Calculated properties

Q: What does MACE-MPA-0 (machine-learned potential) give for B2 PdCu (-1% uniaxial strain along [110]) (remark: without LO-TO splitting)?
A: The ω_max(Γ) is 200 cm-1.

Task: estimate the PET-OMAD-S (machine-learned potential) result for B3 AlP (+0.8% biaxial strain in the (110) plane) (remark: without LO-TO splitting).
Answer: ω_max(Γ) 427 cm-1
Experimentally, unstrained AlP (zincblende, F-43m) has a zone-centre TO phonon of 54.5 meV.

Task: estimate the PET-OMat-S (machine-learned potential) result for Ir₃Rh (#187) (remark: without LO-TO splitting).
Answer: ω_max(Γ) 214 cm-1

Task: estimate the DFT-PBEsol result for B1 LiCl (at 4 GPa) (remark: without LO-TO splitting).
Answer: ω_max(Γ) 284 cm-1
When LiCl (Fm-3m) is measured, the highest zone-centre phonon is 201 cm⁻¹ (film, far-infrared transmission).

Task: estimate the MACE-MPA-0 (machine-learned potential) result for B1 TiC (remark: without LO-TO splitting).
Answer: ω_max(Γ) 461 cm-1

Task: estimate the MACE-MPA-0 (machine-learned potential) result for Zn₃Ga₂ (#166) (remark: without LO-TO splitting).
Answer: ω_max(Γ) 162 cm-1

Task: estimate the DFT-PBEsol result for HgZnTe₂ (#156) (remark: without LO-TO splitting).
Answer: ω_max(Γ) 172 cm-1

Q: What does DFT-PBEsol give for fluorite CdF₂ (at 3 GPa) (remark: without LO-TO splitting)?
A: The ω_max(Γ) is 318 cm-1.
Experiment gives CdF2 (Fm-3m) at ambient pressure a highest zone-centre phonon of 315 cm⁻¹ (300 K, Raman scattering).

Task: estimate the DFT-r2SCAN result for rock-salt KBr (remark: without LO-TO splitting).
Answer: ω_max(Γ) 118 cm-1
In experiments on KBr (Fm-3m), the highest zone-centre phonon is 115 cm⁻¹ (film, far-infrared transmission).

Q: What does DFT (LDA) give for KLiTe (#129) (remark: without LO-TO splitting)?
A: The ω_max(Γ) is 347 cm-1.

Q: What does PET-OMAD-S (machine-learned potential) give for CdZnSeTe (#156) (remark: without LO-TO splitting)?
A: The ω_max(Γ) is 183 cm-1.

Task: estimate the DFT-PBEsol result for zinc-blende ZnSe (F-43m) (-1.6% uniaxial strain along [001]) (remark: without LO-TO splitting).
Answer: ω_max(Γ) 213 cm-1
As measured, unstrained ZnSe (zinc blende, F-43m) has a highest zone-centre phonon of 205 cm⁻¹ (powder, 300 K, Raman scattering).

Q: What does DFT-PBEsol give for PbGaSnH (#156) (remark: without LO-TO splitting)?
A: The ω_max(Γ) is 1274 cm-1.

Q: What does PET-OMAD-S (machine-learned potential) give for GaInBP₃ (#156) (remark: without LO-TO splitting)?
A: The ω_max(Γ) is 706 cm-1.

Q: What does DFT-r2SCAN give for white tin (Sn) (remark: without LO-TO splitting)?
A: The ω_max(Γ) is 127 cm-1.
In experiments on it, the highest zone-centre phonon is 126.6 cm⁻¹ (β-Sn, Γ5 mode, zero-pressure value of fit to pressure data, Raman spectroscopy).

Task: estimate the DFT-r2SCAN result for NbMo3 (P4/mmm) (remark: without LO-TO splitting).
Answer: ω_max(Γ) 271 cm-1

Task: estimate the DFT (LDA) result for LiAu2Al (Fm-3m) (remark: without LO-TO splitting).
Answer: ω_max(Γ) 387 cm-1

Task: estimate the DFT-PBEsol result for Pt2Si (I4/mmm) (at 2.5 GPa) (remark: without LO-TO splitting).
Answer: ω_max(Γ) 353 cm-1

Q: What does PET-OMat-S (machine-learned potential) give for hcp Y (P63/mmc) (remark: without LO-TO splitting)?
A: The ω_max(Γ) is 141 cm-1.

Q: What does DFT-PBEsol give for Ba₂AsCl (#166) (remark: without LO-TO splitting)?
A: The ω_max(Γ) is 150 cm-1.

Task: estimate the DFT (LDA) result for B3 BeSe (at 8 GPa) (remark: without LO-TO splitting).
Answer: ω_max(Γ) 580 cm-1
In experiments on BeSe (F-43m), the highest zone-centre phonon is 501 cm⁻¹ (film, Raman scattering).

Task: estimate the DFT-PBEsol result for PbCdSe2 (R-3m) (remark: without LO-TO splitting).
Answer: ω_max(Γ) 152 cm-1

Q: What does DFT-r2SCAN give for AlB2-type HfB₂ (#191) (at 5 GPa) (remark: without LO-TO splitting)?
A: The ω_max(Γ) is 835 cm-1.

Q: What does PET-MAD-S 1.6 (machine-learned potential) give for HfTaTi2N4 (I-4m2) (remark: without LO-TO splitting)?
A: The ω_max(Γ) is 559 cm-1.

Q: What does DFT-PBEsol give for CaC₂ (#139) (at 5 GPa) (remark: without LO-TO splitting)?
A: The ω_max(Γ) is 1875 cm-1.
In the lab, CaC2 (I4/mmm) at ambient pressure shows a highest zone-centre phonon of 1860 cm⁻¹ (powder).

Task: estimate the Stillinger-Weber (force field) result for wurtzite ZnS (-0.5% uniaxial strain along [0001]) (remark: without LO-TO splitting).
Answer: ω_max(Γ) 474 cm-1
In the lab, unstrained ZnS (F-43m) shows a highest zone-centre phonon of 277 cm⁻¹ (Raman scattering at room temperature).

Q: What does DFT-PBEsol give for NiCu₂Zn (#123) (remark: without LO-TO splitting)?
A: The ω_max(Γ) is 262 cm-1.

Task: estimate the DFT-PBEsol result for KO₃Br (#160) (remark: without LO-TO splitting).
Answer: ω_max(Γ) 770 cm-1

Q: What does DFT (LDA) give for rock-salt YS (at 1.5 GPa) (remark: without LO-TO splitting)?
A: The ω_max(Γ) is 316 cm-1.

Task: estimate the DFT-PBEsol result for W₂RhAl₅ (#123) (remark: without LO-TO splitting).
Answer: ω_max(Γ) 372 cm-1

Task: estimate the DFT-PBEsol result for YPtSb (F-43m) (at 1 GPa) (remark: without LO-TO splitting).
Answer: ω_max(Γ) 189 cm-1

Q: What does DFT-PBEsol give for ScIn₂GaN₄ (#166) (remark: without LO-TO splitting)?
A: The ω_max(Γ) is 609 cm-1.